crystal & space group & case & functional & remark & result & experimental value \\
\hline
TiCu3O4 & P2/m & - & DFT-PBEsol & - & electronic density of states near the Fermi level (within about 0.2 eV) 0.184 states/eV per atom; DOS spin polarization near E$_{F}$ -32.55 %; largest local spin magnetic moment μ$_{spin}$ 0.498 Bohr magnetons & - \\
HfN & P63/mmc & +1.2% uniaxial strain along [0001] & DFT-PBE & - & lowest optical-branch frequency at the BZ center (negative for an imaginary mode) 120.4 cm-1 & - \\
RbBiZr2O6 & P4/mmm & on the lattice of CsBiZr2O6 & DFT-PBE & - & average nearest-neighbor distance 2.255 Å; mean distance d$_{avg}$ of the 12 nearest atoms from the Rb site 3.109 Å & - \\
K$_{2}$TaNbO$_{6}$ (potassium tantalum niobium oxide) & R3m, rhombohedral & under an applied pressure of 6 GPa & DFT-PBE & - & effective mass of electrons 0.38 m0 & - \\
YSc$_{2}$AlN$_{4}$ (yttrium scandium aluminum nitride) & I$\bar{4}$m2, tetragonal & - & DFT-PBEsol & - & relative energy E$_{rel}$ (reference: I4/mmm ordering) 35.40 meV/atom & - \\
Ag$_{2}$Mn$_{2}$TeO$_{6}$ & C2/m, monoclinic & - & PBE+U & - & largest local spin magnetic moment μ$_{spin}$ 4.610 Bohr magnetons & - \\
beta-quartz SiO$_{2}$ & - & -1.5% (10$\bar{1}$0) biaxial strain & GLLB-SC & - & effective mass of electrons 0.57 m0 & SiO2 (amorphous): electron mass = 0.5 m_e (film, tunnelling effective mass, thermally grown thin oxide, Fowler-Nordheim tunnelling) \\
ordered W$_{0.5}$Mo$_{0.5}$O$_{2}$ & P$\bar{3}$m1, trigonal & - & HSE06@PBE & - & computed VBM–CBM gap 1.17 eV & - \\
intermetallic AuAg & P$\bar{6}$m2, hexagonal & - & PET-OMAD-S (machine-learned potential) & - & volume per atom 16.8 Å³ per atom & - \\
TeI & - & two-dimensional (2D) nanosheet, biaxial in-plane strain ε = +0.75% & DFT-PBEsol & - & E$_{vac}$ − E$_{CBM}$ 4.63 eV & - \\
Al$_{6}$P$_{5}$As & P3m1, trigonal & under an applied pressure of 1 GPa & HSE06@PBE & - & computed min. direct gap 3.014 eV & - \\
SrAgNiAs$_{2}$ (strontium silver nickel arsenide) & I$\bar{4}$m2, tetragonal & -1% (001) biaxial strain & MACE-MPA-0 (machine-learned potential) & - & volume per atom 20.2 Å³ per atom & - \\
NaMnH$_{3}$ (sodium manganese hydride) & Pm$\bar{3}$m, cubic & - & SevenNet-0 (machine-learned potential) & not the ground state & elastic-constant Debye temperature T$_{D}$ 510.5 K & - \\
Ti$_{8}$Al$_{4}$CN$_{3}$ & P$\bar{3}$m1, trigonal & +2% (0001) biaxial strain & DFT (r2SCAN) & - & electronic density of states near the Fermi level (within about 0.4 eV) 0.434 states/eV per atom; E$_{strained}$ − E$_{unstrained}$ 10.40 meV/atom; mean in-plane stress (negative in compression) 6.331 GPa & - \\
Pb$_{2}$HfZrO$_{6}$ (lead hafnium zirconium oxide) & P4mm, tetragonal & -1% (100) biaxial strain & PET-OMat-S (machine-learned potential) & - & E$_{strained}$ − E$_{unstrained}$ 2.290 meV/atom; mean in-plane stress (negative in compression) -2.580 GPa & - \\
pyrite-type PdSb$_{2}$ & - & - & MACE-MPA-0 (machine-learned potential) & - & lowest optical-branch frequency at the BZ center (negative for an imaginary mode) 54.72 cm-1 & - \\
WSiGe & P3$_{2}$12, trigonal & +1.5% [0001] uniaxial strain & PBE0 & - & computed min. direct gap 1.587 eV & - \\
InGa$_{3}$Se$_{3}$S & P3m1, trigonal & -0.8% (0001) biaxial strain & HSE06@PBE & - & computed min. direct gap 1.600 eV & - \\
Ba$_{2}$NiSe$_{3}$O$_{9}$ & P$\bar{1}$, triclinic & - & DFT (r2SCAN) & - & magnetic moment per atom 0.13 Bohr magnetons per atom & - \\
hexagonal diamond Si & P6$_{3}$/mmc, hexagonal & - & DFT-PBEsol & without LO-TO splitting & highest optical phonon frequency at Γ 503 cm-1 & highest zone-centre phonon = 516 cm⁻¹ (4-layer polytype, powder, Raman at room temperature) \\
intermetallic SrZrFe$_{4}$ & F$\bar{4}$3m, cubic & - & DFT-PBE & - & volume per atom 16.3 Å³ per atom & - \\
Cd$_{6}$Hg$_{2}$MgZnTe$_{10}$ & Pm, monoclinic & -2% (001) biaxial strain & DFT-PBE & - & lattice constant a 7.891 Å; b lattice parameter 4.560 Å; c lattice constant 19.41 Å; density ρ 5.858 g/cc; average nearest-neighbor distance 2.803 Å; shortest Te nearest-neighbour distance 2.689 Å & - \\
Mo4GaSe8 & F-43m & +2.4% biaxial strain in the (110) plane & DFT-PBEsol & - & magnetic moment per atom 0.07 Bohr magnetons per atom & - \\
RuNiCl$_{6}$ (ruthenium nickel chloride) & - & two-dimensional (2D) nanosheet, biaxial in-plane strain ε = +1% & DFT-PBEsol & - & average nearest-neighbor distance 2.285 Å; thickness excluding van der Waals radii 2.513 Å; shortest Cl nearest-neighbour distance 2.280 Å; longest center-to-vertex distance in the Cl coordination polyhedron 2.320 Å & - \\
MoC & P63mc & - & SevenNet-l3i5 (machine-learned potential) & - & volume per atom 12.2 Å³ per atom & - \\
SiC & Cc, monoclinic & - & DFT-PBEsol & - & electronic density of states near the Fermi level (within about 0.4 eV) 0.041 states/eV per atom & - \\
intermetallic NiW$_{2}$ & Fm$\bar{3}$m, cubic & - & RPBE & - & volume per atom 16.3 Å³ per atom & - \\
MoSeTe & - & sheet & DFT (LDA) & doubtful & E$_{vac}$ − E$_{CBM}$ 4.36 eV & - \\
Mg$_{3}$GeO$_{4}$ & C2/m, monoclinic & - & rev-vdW-DF2 & - & mean distance d$_{avg}$ of the 4 nearest atoms from the Mg site 2.042 Å & - \\
WMo$_{2}$S$_{4}$TeSe & - & two-dimensional (2D) nanosheet, biaxial in-plane strain ε = +1.5% & DFT-PBEsol & - & E$_{strained}$ − E$_{unstrained}$ 6.059 meV/atom; average in-plane stress σ$_{2D}$ (+ tensile, − compressive) 2.223 N/m & - \\
wurtzite AlAs & P6$_{3}$mc, hexagonal & - & PBE+D3 & - & Voigt–Reuss–Hill shear modulus 38.78 GPa; VRH-averaged elastic modulus E 98.39 GPa; second-order elastic constant C$_{11}$ 127.3 GPa; second-order elastic constant C$_{12}$ 48.78 GPa; second-order elastic constant C$_{13}$ 33.65 GPa & AlAs (F-43m): shear modulus = 44 GPa, Young's modulus = 116 GPa \\
intermetallic PtRu$_{2}$Ni & P$\bar{6}$m2, hexagonal & - & DFT-PBEsol & - & electronic density of states near the Fermi level (within about 0.2 eV) 1.255 states/eV per atom; avg. Fermi velocity v$_{F}$ 3.115 10⁵ m/s & - \\